DFT results

## SnO [Pmn21]
r²SCAN+rVV10 results
calculated bandgap energy: 1.67 eV
observed: SnO (P4/nmm): band gap = 0.7 eV

## ordered CuI₀.₂₅Br₀.₇₅ [No. 215]
PBE0 results
calculated bandgap energy: 3.02 eV

## Ga4AlP5 [Imm2], (100) surface, 7.8 Å film
PBE0@PBE results
calculated bandgap energy: 2.69 eV

## ordered AlP₀.₆As₀.₄ [No. 44]
HSEsol results
calculated bandgap energy: 2.09 eV

## (010) ordered W₀.₅Mo₀.₅ surface [No. 65], 9.0 Å thick film
WC results
calculated bandgap energy: 0.00 eV

## CuAuAgSn [No. 216]
r²SCAN+rVV10 results
calculated bandgap energy: 0.00 eV

## alpha-CsCl [Pm-3m], (110) surface, 5.6 Å film
PBE+D4 results
calculated bandgap energy: 4.32 eV
observed: bulk CsCl (CsCl type, Pm-3m): band gap = 8.3 eV (mostly low-temperature values)

## BiSb3Se2Te4 [Pm], sheet, 1 layer
HSE06@PBE results
calculated bandgap energy: 1.20 eV

## WHfMo₂Se₈ [No. 25]
rev-vdW-DF2 results
calculated bandgap energy: 0.00 eV

## (101̄0) NiPt surface [No. 166], 6.2 Å thick film
DFT-LDA results
calculated bandgap energy: 0.00 eV
observed: bulk Pt0.5Ni0.5 (alloy, disordered fcc, Fm-3m): band gap = 0 eV (a metal, no gap)

## Ba₂SrSn₃O₉ [No. 164]
PBE0@PBE results
calculated bandgap energy: 2.91 eV

## ordered Hf₀.₅Zr₀.₅N [No. 123]
revTPSS results
calculated bandgap energy: 0.00 eV

## (010) LaTaO₄ surface [No. 15], 17.1 Å thick film
DFT (r2SCAN) results
calculated bandgap energy: 4.39 eV

## (001) B20 CoSi surface [No. 198], 4.4 Å thick film
rSCAN results
calculated bandgap energy: 0.00 eV

## SnSO₄ [No. 62]
HSE06@PBE results
calculated bandgap energy: 5.03 eV

## ordered InSe₀.₅S₀.₅ [No. 164], 2D sheet, N = 3 layers
rSCAN results
calculated bandgap energy: 1.41 eV

## (112̄0) ordered Ga₀.₂Al₀.₈P surface [No. 160], 7.8 Å thick film
SCAN results
calculated bandgap energy: 1.68 eV

## ordered Na₀.₅Li₀.₅Cl [No. 123]
HSE06@PBE results
calculated bandgap energy: 6.91 eV

## PbTe, film with its surfaces parallel to the (010) planes, ≈8-Å-thick layer
HSEsol results
calculated bandgap energy: 0.93 eV

## AgAl₃, film with its surfaces parallel to the (100) planes, approx. thickness: 10 Å, orientation: {111} (parent cubic basis), substitution: Mg for outermost Al
DFT (PBE) results
calculated bandgap energy: 0.00 eV

## W₂Mo [No. 164]
DFT-LDA results
calculated bandgap energy: 0.00 eV

## zinc-blende GaP [F-43m], (110) surface, 5.8 Å film
PBE0@PBE results
calculated bandgap energy: 1.65 eV
observed: bulk GaP (zinc blende, F-43m): band gap = 2.26 eV (indirect)

## HgZnSSe [P3m1], (11-20) surface, 6.1 Å film
hybrid DFT (HSE06) results
calculated bandgap energy: 2.51 eV

## Ga₃P₂As [No. 156]
HSE06@PBE results
calculated bandgap energy: 2.02 eV

## LaTh₂Ir₃Cd₃ [No. 38]
TPSS results
calculated bandgap energy: 0.00 eV

## LiHg₃, film with its surfaces parallel to the (0001) planes, roughly 7 Å in thickness, outermost Hg sites occupied by Zn
AM05 results
calculated bandgap energy: 0.00 eV

## MgSn5O6 [Pmm2], sheet, 2 layers
HSE06@PBE results
calculated bandgap energy: 1.51 eV

## FeCoNi [P3m1], (11-20) surface, 3.7 Å film
DFT (r2SCAN) results
calculated bandgap energy: 0.00 eV

## (010) CoNiGeSi surface [No. 26], 17.3 Å thick film
DFT (PBE) results
calculated bandgap energy: 0.00 eV

## Cd₂MnS₃ [No. 44]
PBE+U results
calculated bandgap energy: 0.97 eV

## Sc3In2N5 [Immm]
DFT (PBEsol) results
calculated bandgap energy: 1.06 eV

## (100) BaPtSi₃ surface [No. 107], 6.6 Å thick film
DFT (PBE) results
calculated bandgap energy: 0.00 eV
observed: bulk BaPtSi3 (I4mm): band gap = 0 eV (a metal, no gap)